Calculated properties

RhCo₂Fe₂ in R-3m by DFT (r2SCAN) → largest local moment 3.07 Bohr magnetons, μ_0M 2.06 T, unsigned degree of spin polarisation at E_F 45 %, energy of the lowest non-ferromagnetic order relative to the ferromagnetic state 205 meV per magnetic atom
EuLiP in P6₃/mmc by DFT (r2SCAN) → atomic volume 20.6 Å³/atom
FeKSe₂ in C2/c, element: Fe by PBEsol+U+V → mean Hubbard parameter U from linear-response calculations 5.24 eV, linear-response inter-site V averaged over the ligands 0.36 eV, d-orbital contribution to the valence band maximum from PBEsol+U+V 5 %
rock-salt sodium chloride in Fm-3m by DFT (PBE) → formation enthalpy -1.85 eV per atom; vs expt.: formation enthalpy -411 kJ/mol (298 K, thermochemical table)
dicobalt nitride in Fd-3m by DFT (r2SCAN) → formation enthalpy 0.32 eV per atom
KCrCoP2 in I-4m2, j: 0.55, double counting: fixed, kelvin: 600 by PBEsol+DMFT at 600 K with J = 0.55 eV and a fixed double counting, paramagnetic → DMFT gap in the paramagnetic phase 0.0 eV, m*/m_band (DMFT) 1.7, Sommerfeld coefficient γ per formula unit from DMFT 29.7 mJ/(mol K²), largest screened local moment along one axis from paramagnetic DMFT 0.9 Bohr magnetons, largest instantaneous local magnetic moment along one axis from DMFT 2.08 Bohr magnetons
LiBeF3 in Ibam by DFT (PBE) → D_calc 1.91 g/cm^3, E_compound − E_competing phases 3 meV per atom, E_coh 4.92 eV per atom
CoMn2Fe3O8 in R-3m by DFT (r2SCAN) → calculated E_g^dir 0.26 eV